{"compound": "Ga2InTe3", "system": "two-dimensional structure", "method": "HSE03", "electron affinity χ [eV]": 3.62}
{"compound": "(11-20) rhombohedral AlInSb2 surface", "space_group": "R3m", "system": "11.4 Å slab", "method": "HSE06@PBE", "electron affinity χ [eV]": 3.86}
{"compound": "InGaAs2", "space_group": "P3m1", "system": "(11-20) surface, 8.4 Å film", "method": "r2SCAN", "electron affinity χ [eV]": 3.94}
{"compound": "(11-20) CuPt-ordered AlGaAs2 surface", "system": "4.1 Å slab", "method": "HSE06", "electron affinity χ [eV]": 3.43}
{"compound": "(010) monoclinic AlGaIn2As4 surface", "space_group": "Cm", "system": "10.5 Å slab", "method": "MS2", "electron affinity χ [eV]": 4.14}
{"compound": "(11-20) rhombohedral AlYO3 surface", "space_group": "R-3c", "system": "8.0 Å slab", "method": "PBE0@PBE", "electron affinity χ [eV]": 1.80}
{"compound": "(010) monoclinic SnSrO2 surface", "space_group": "P2_1/m", "system": "4.4 Å slab", "method": "HSE06@PBE", "electron affinity χ [eV]": 2.11}
{"compound": "PbSnS2", "space_group": "Amm2", "system": "(010) surface, 4.1 Å film", "method": "r2SCAN", "electron affinity χ [eV]": 3.56}
{"compound": "SnSe2", "system": "two-dimensional structure", "method": "PBE", "electron affinity χ [eV]": 5.15}
{"compound": "BiSb3SeSTe4", "system": "sheet", "method": "PBEsol", "electron affinity χ [eV]": 4.38}
{"compound": "(110) ZnSe surface", "system": "17.9 Å slab", "method": "HSEsol", "electron affinity χ [eV]": 3.73, "lab value": "electron affinity 4.12 eV ((110) face, photoemission ionisation energy minus band gap)"}
{"compound": "(11-20) rhombohedral CdPbSSe surface", "space_group": "R3m", "system": "4.2 Å slab", "method": "r2SCAN", "electron affinity χ [eV]": 3.28}
{"compound": "wurtzite InN", "space_group": "P63mc", "system": "(11-20) surface, 5.4 Å film", "method": "PBEsol", "electron affinity χ [eV]": 4.90, "lab value": "InN (P63mc): electron affinity 5.8 eV (approximate value)"}
{"compound": "(110) rock-salt YN surface", "system": "10.4 Å slab", "method": "PBE", "electron affinity χ [eV]": 2.29}
{"compound": "(101) tetragonal AlKTe2 surface", "space_group": "I4/mcm", "system": "8.0 Å slab", "method": "PBE+D3", "electron affinity χ [eV]": 2.73}
{"compound": "(010) monoclinic Hg3Cd2ZnS3Te3 surface", "space_group": "Cm", "system": "19.5 Å slab", "method": "PBEsol", "electron affinity χ [eV]": 5.01}
{"compound": "(110) tetragonal In2Sc3N5 surface", "space_group": "I4/mmm", "system": "9.1 Å slab", "method": "PBE", "electron affinity χ [eV]": 3.02}
{"compound": "(010) orthorhombic TiGeO4 surface", "space_group": "Cmmm", "system": "16.1 Å slab", "method": "PBEsol", "electron affinity χ [eV]": 6.55}
{"compound": "(100) tetragonal AlGa2P3 surface", "space_group": "I-4m2", "system": "5.8 Å slab", "method": "HSE06@PBE", "electron affinity χ [eV]": 4.87}
{"compound": "(11-20) trigonal Sn2SiGe3 surface", "space_group": "P3m1", "system": "H-passivated thin film, t = 6.3 Å", "method": "PBE+D3", "electron affinity χ [eV]": 3.18}
{"compound": "InP", "system": "(110) film, about 13 Å thick, with Sb for the outermost P", "method": "WC", "electron affinity χ [eV]": 3.97}
{"compound": "(100) tetragonal Hg5S4Se surface", "space_group": "I-4m2", "system": "4.2 Å slab", "method": "WC", "electron affinity χ [eV]": 3.99}
{"compound": "Mg5S4Te", "space_group": "R-3m", "system": "(11-20) surface, 5.7 Å film", "method": "PBEsol", "electron affinity χ [eV]": 4.16}
{"compound": "(11-20) rhombohedral AlInAsSb surface", "space_group": "R3m", "system": "3.9 Å slab", "method": "PBEsol", "electron affinity χ [eV]": 3.98}
{"compound": "(100) β-Ga2O3 surface", "space_group": "C2/m", "system": "6.0 Å slab", "method": "PBEsol", "electron affinity χ [eV]": 4.87, "lab value": "electron affinity 4 eV (single crystal, (100) face, photoemission spectroscopy)"}
{"compound": "monoclinic WMoTe4", "space_group": "C2/m", "system": "two-dimensional structure, 4 ML", "method": "LDA", "electron affinity χ [eV]": 4.14}
{"compound": "(001) cubic KF surface", "space_group": "Fm-3m", "system": "10.6 Å slab", "method": "PBE+D3", "electron affinity χ [eV]": 0.76}
{"compound": "GaSe", "space_group": "P-6m2", "system": "sheet, 1 layer", "method": "r²SCAN+rVV10", "electron affinity χ [eV]": 3.65, "lab value": "GaSe (phase not stated): electron affinity 3.35 eV"}
{"compound": "Ga3As2Sb", "space_group": "Imm2", "system": "(010) surface, 12.3 Å film", "method": "BLYP+D3(BJ)", "electron affinity χ [eV]": 3.53}
{"compound": "(10-10) rhombohedral AlInS3 surface", "space_group": "R-3", "system": "7.3 Å slab", "method": "LDA", "electron affinity χ [eV]": 5.25}
{"compound": "Sc4AlN5", "space_group": "I4/mmm", "system": "(110) surface, 6.7 Å film", "method": "LDA", "electron affinity χ [eV]": 3.27}
{"compound": "HfO2", "system": "(100) thin film, thickness ≈ 8 Å, Se substituted for the outermost O", "method": "HSE06@PBE", "electron affinity χ [eV]": 4.39}